DFT results

Calculations on Mg2Ir5BeB2 in #127 with r²SCAN, from the optical spectrum yield a plasma frequency of the conduction electrons of 5.31 eV.
With r²SCAN, from the optical spectrum, we obtain for Sr2CrMoO6 in Fm-3m a plasma frequency of the conduction electrons of 2.63 eV.
With PBEsol, from the optical spectrum, we obtain for SrRu2Sn2 in #139 (wavelength: 633, thickness: 10) a plasma frequency of the conduction electrons of 2.36 eV.
With PBEsol, from the optical spectrum, we obtain for SrMg2Al2 in I4/mmm (wavelength: 300, thickness: 10) a plasma frequency of the conduction electrons of 5.87 eV.
With r²SCAN, from the optical spectrum, we obtain for SrPtHg8 in P4/mmm a plasma frequency of the conduction electrons of 5.42 eV.
Calculations on ZrSCl in Pmmn with r²SCAN, from the optical spectrum yield a plasma frequency of the conduction electrons of 4.14 eV.
With r²SCAN, from the optical spectrum, we obtain for NaPdGa in #62 a plasma frequency of the conduction electrons of 4.62 eV.
Calculations on TlTaSe2 in P63/mmc (wavelength: 633, thickness: 200) with PBEsol, from the optical spectrum yield a plasma frequency of the conduction electrons of 3.84 eV.
With r²SCAN+rVV10, from the optical spectrum, we obtain for Na8PdBi7Sb2 in #123 a plasma frequency of the conduction electrons of 6.69 eV.
With PBEsol, from the optical spectrum, we obtain for Zr2InC MAX phase (wavelength: 450, thickness: 10) a plasma frequency of the conduction electrons of 3.73 eV.
With r²SCAN, from the optical spectrum, we obtain for CsZn4SnAs2 in #123 (wavelength: 633, thickness: 10) a plasma frequency of the conduction electrons of 3.28 eV.
Calculations on cubic Laves phase SrPd2 in Fd-3m (wavelength: 633, thickness: 10) with PBEsol, from the optical spectrum yield a plasma frequency of the conduction electrons of 3.10 eV.
With r²SCAN+rVV10, from the optical spectrum, we obtain for Ti3C2Cl2 in #164 a plasma frequency of the conduction electrons of 3.16 eV.
With r²SCAN+rVV10, from the optical spectrum, we obtain for 1T-TaTe2 in #164 a plasma frequency of the conduction electrons of 4.05 eV. As measured, TaTe2 (C2/m) has a plasma energy of 2.83 eV (in the basal plane, 300 K, ab-plane reflectance).
With PBEsol, from the optical spectrum, we obtain for Hf2Zr2CN3 in #166 (wavelength: 800, thickness: 10) a plasma frequency of the conduction electrons of 6.99 eV.
Calculations on Zr3In in #221 with r²SCAN, from the optical spectrum yield a plasma frequency of the conduction electrons of 3.75 eV.
With r²SCAN+rVV10, from the optical spectrum, we obtain for Hg4O in #51 a plasma frequency of the conduction electrons of 1.93 eV.
Calculations on CaCuSi in #187 with r²SCAN, from the optical spectrum yield a plasma frequency of the conduction electrons of 5.33 eV.
With r²SCAN+rVV10, from the optical spectrum, we obtain for ScCuSi in #62 a plasma frequency of the conduction electrons of 2.16 eV.
Calculations on Sc4Pt3 in #123 (wavelength: 633, thickness: 10) with PBEsol, from the optical spectrum yield a plasma frequency of the conduction electrons of 4.14 eV.
Calculations on Cs2AgBr4 in I4/mmm with r²SCAN+rVV10, from the optical spectrum yield a plasma frequency of the conduction electrons of 1.63 eV.
With r²SCAN, from the optical spectrum, we obtain for SrCuGa in #187 a plasma frequency of the conduction electrons of 5.74 eV.
Calculations on Ba3SrPd2 in #164 (wavelength: 633, thickness: 200) with PBEsol, from the optical spectrum yield a plasma frequency of the conduction electrons of 1.92 eV.
Calculations on LiCaCd in #62 with r²SCAN, from the optical spectrum yield a plasma frequency of the conduction electrons of 4.46 eV.
With r²SCAN, from the optical spectrum, we obtain for Pd3CuAl6 in P-3m1 a plasma frequency of the conduction electrons of 6.86 eV.
With r²SCAN, from the optical spectrum, we obtain for YNiAl4Ge2 in #166 (wavelength: 633, thickness: 10) a plasma frequency of the conduction electrons of 3.47 eV.
With r²SCAN, from the optical spectrum, we obtain for Pd4GaAl5 in #164 a plasma frequency of the conduction electrons of 5.76 eV.
Calculations on KAuCd4As2 in R-3m (wavelength: 633, thickness: 10) with r²SCAN, from the optical spectrum yield a plasma frequency of the conduction electrons of 3.64 eV.
With r²SCAN, from the optical spectrum, we obtain for Ca2Pd2In in #15 a plasma frequency of the conduction electrons of 3.04 eV.
Calculations on shandite-type Pd3Pb2Se2 with r²SCAN+rVV10, from the optical spectrum yield a plasma frequency of the conduction electrons of 2.21 eV.
With r²SCAN+rVV10, from the optical spectrum, we obtain for K2IrSe6 in #148 a plasma frequency of the conduction electrons of 1.48 eV.
With PBEsol, from the optical spectrum, we obtain for Sc2RhO2 in #139 (wavelength: 633, thickness: 10) a plasma frequency of the conduction electrons of 3.81 eV.